Computed values

## AgCuMn<sub>2</sub>As<sub>2</sub> [Pm], +1.5% uniaxial strain along [100]
PBE results
volume: 16.2 Å³ per atom

## Zn<sub>2</sub>GeSiN<sub>4</sub> [P2<sub>1</sub>], +4.5% biaxial strain in the (100) plane
PET-OMat-S (machine-learned potential) results
volume: 11.9 Å³ per atom

## A-type Y<sub>2</sub>O<sub>3</sub>
PBEsol results
volume: 13.3 Å³ per atom
measured: Y2O3 (Ia-3): volume = 14.87 Å³/atom (diffraction)

## WPt [P4/mmm], -1.5% uniaxial strain along [110]
PET-OMat-S (machine-learned potential) results
volume: 15.5 Å³ per atom

## HfZrTi<sub>2</sub>Si<sub>8</sub> [Cm], at 4 GPa
PBE results
volume: 15.0 Å³ per atom

## Sr<sub>2</sub>ZrTiO<sub>6</sub> [Amm2]
r²SCAN+rVV10 results
volume: 13.2 Å³ per atom

## Nb<sub>4</sub>VSi [P4/mcc]
MACE-MPA-0 (machine-learned potential) results
volume: 16.9 Å³ per atom

## Al<sub>3</sub>Mo<sub>2</sub> [Fmmm]
SevenNet-l3i5 (machine-learned potential) results
volume: 15.9 Å³ per atom

## In<sub>3</sub>AlN<sub>4</sub> [Pm], +1.5% biaxial strain in the (001) plane
GFN1-xTB (tight binding) results
volume: 16.3 Å³ per atom

## BaSrSnTiO<sub>6</sub> [Pmmm], +0.5% uniaxial strain along [001]
SevenNet-0 (machine-learned potential) results
volume: 13.5 Å³ per atom

## 24R-SiC, +1.5% uniaxial strain along [0001]
LDA results
volume: 10.3 Å³ per atom
measured: unstrained SiC (24-layer polytype, R3m): volume = 10.37 Å³/atom (diffraction)

## Ta<sub>2</sub>Si [I4/mcm], +1% biaxial strain in the (100) plane
MACE-MPA-0 (machine-learned potential) results
volume: 16.4 Å³ per atom

## MgNd [P4/mmm], +1% biaxial strain in the (001) plane
PBEsol results
remark: doubtful: the cell may not be fully relaxed
volume: 29.3 Å³ per atom
measured: unstrained MgNd (Pm-3m): volume = 28.76 Å³/atom (diffraction)

## La4ZnAs4O [P-43m], +3% biaxial strain in the (001) plane
SevenNet-l3i5+D3(BJ) (machine-learned potential) results
volume: 25.5 Å³ per atom

## FeSb<sub>2</sub> [Pa-3]
rVV10 results
volume: 22.4 Å³ per atom
measured: FeSb2 (Pnnm): volume = 20.32 Å³/atom (diffraction)

## BaTiO<sub>3</sub> [P6<sub>3</sub>/mmc]
PBEsol results
volume: 14.4 Å³ per atom
measured: BaTiO3 (R3m): volume = 12.85 Å³/atom (diffraction)

## KZnP [P6<sub>3</sub>/mmc], +1% biaxial strain in the (0001) plane
PBE+D4 results
volume: 24.6 Å³ per atom
measured: unstrained KZnP (P63/mmc): volume = 24.48 Å³/atom (diffraction)

## B2 AlRu
optB88-vdW results
volume: 13.6 Å³ per atom
measured: volume = 13.39 Å³/atom (diffraction)

## BaAgAs [P6<sub>3</sub>/mmc]
MACE-MPA-0 (machine-learned potential) results
volume: 28.3 Å³ per atom
measured: volume = 27.32 Å³/atom (diffraction)

## La<sub>3</sub>AlGe [Pm-3m]
PBEsol results
volume: 36.0 Å³ per atom

## PbZnS<sub>2</sub> [P3m1]
PET-OMat-S (machine-learned potential) results
volume: 27.1 Å³ per atom

## Hf<sub>2</sub>ZrNbO<sub>8</sub> [Pmm2]
PET-OMAD-S (machine-learned potential) results
volume: 10.8 Å³ per atom

## rock-salt SnSe [Fm-3m]
PW91 results
volume: 28.5 Å³ per atom
measured: volume = 27.27 Å³/atom (diffraction)

## Hf<sub>2</sub>TiSiO<sub>8</sub> [I-4m2]
PBE+U results
volume: 11.7 Å³ per atom